{"compound": "Ga2S3", "space_group": "I41md", "experiment": "Ga2S3 (monoclinic, Cc): band gap 3.05 eV (single crystal, 300 K, thermoreflectance)", "method": "HSE06 hybrid DFT", "calculated band-gap energy [eV]": 3.69}
{"compound": "orthorhombic Y2SiO4Te", "space_group": "Pbcm", "method": "HSE06 hybrid DFT", "calculated band-gap energy [eV]": 2.78}